DFT results

* GeSi2N4(100) surface [P21/m], 13.5 Å film: PBEsol+D3(BJ) calculated band-gap energy 1.2 eV
* WMo2Si6 [C222]: PET-OMAD-S (machine-learned potential) (remark: without LO-TO splitting) ω_max(Γ) 409 cm-1
* Co [Fm-3m], Ru substituting for Co, 1 in 27: DFT (PBE) (remark: doubtful) net spin magnetisation per cell 40.34 μB
* ScAuGe [P63mc]: DFT (PBEsol) average volume per atom 18 Å^3/atom [measured: volume 18.34 Å³/atom (diffraction)]
* hexagonal close-packed Al, substitutional In, 3.12% In: DFT (r2SCAN) length of lattice vector a 2.840 Å, c-axis lattice parameter 4.688 Å, avg. dopant–NN distance (12 neighbors) 2.914 Å, ΔV/V (per-atom volumes) 2.163 %
* Pt4SiGe [Cmmm]: DFT (r2SCAN) density of states N(E) averaged over approximately EF ± 0.4 eV 0.257 states/eV per atom
* TaVN2 [P-6m2]: DFT (PBE) elastic tensor component C44 227.9 GPa
* PtNiGe2, (010) slab, about 11 Å thick (on the ordered crystal's own axes), with Al for the outermost Ge: r2SCAN+SOC (remark: doubtful) density of states N(E) averaged over approximately EF ± 0.2 eV 0.410 states/eV per atom
* Ti2TaAlC2 [P63mc]: MACE-MPA-0 (machine-learned potential) bulk modulus B 183 GPa
* ReAg2Cl6 [R-3], 2D sheet, 2 layers: rev-vdW-DF2 mean nearest-neighbor separation 2.414 Å, separation of the outermost nuclei along the surface normal 8.363 Å, average interlayer distance d 5.471 Å
* Mg2HgZnTe4 [R3m]: DFT (PBE) average volume per atom 34 Å^3/atom
* La3LuZr4O14 [R-3m]: DFT (PBEsol) polycrystalline shear modulus in the Voigt-Reuss-Hill approximation 88.31 GPa, VRH-averaged elastic modulus E 226.0 GPa, highest zone-center phonon frequency of the computed cell 742.4 cm-1
* AlInPSb [Cm]: PBE0 calculated band-gap energy 1.8 eV
* B3NP2 [Imm2], (100) surface, 9.0 Å film: HSE06@PBE calculated band-gap energy 2.0 eV
* C40 NbSi2(0001) surface [P6422], 4.4 Å film: DFT (PBEsol) calculated band-gap energy 0.0 eV [measured: bulk NbSi2 (P6222): band gap 0 eV (a metal, no gap)]
* In3AlGa2Se6, 2D sheet: DFT (PBE) (remark: doubtful) CBM depth below vacuum 3.8 eV
* CoWP(010) surface [Pnma], 3.8 Å film: DFT (PBE) mean nearest-neighbor separation 2.299 Å, extent of the slab's atomic coordinates along the surface normal 2.233 Å, shortest interatomic distance d_min 2.201 Å
* LiCuSn2 [P-3m1]: DFT (PBE) density of states N(E) averaged over approximately EF ± 0.2 eV 0.346 states/eV per atom, ⟨vF⟩ 9.201 10⁵ m/s
* SnPt2Se6 [C2/m], 2D sheet, 1 layer: PBE+D3(BJ) energy of cleavage 0.5 J m-2
* Au3AgIn [P3m1], (11-20) surface, 4.6 Å film: DFT (LDA) (remark: doubtful: it includes the strain energy of another functional's geometry) specific surface energy 1.1 J m-2
* Cd2ZnTe3 [I-4m2]: DFT (PBE) calculated band-gap energy 0.7 eV
* SnF2(001) surface [P41212], 15.0 Å film: DFT (PBE) IP 5.8 eV
* MgCuO2 [I41/amd]: DFT (PBE) average volume per atom 10 Å^3/atom
* PtNiAl2(100) surface [P21], 14.2 Å film: DFT (r2SCAN) density of states N(E) averaged over approximately EF ± 0.2 eV 0.252 states/eV per atom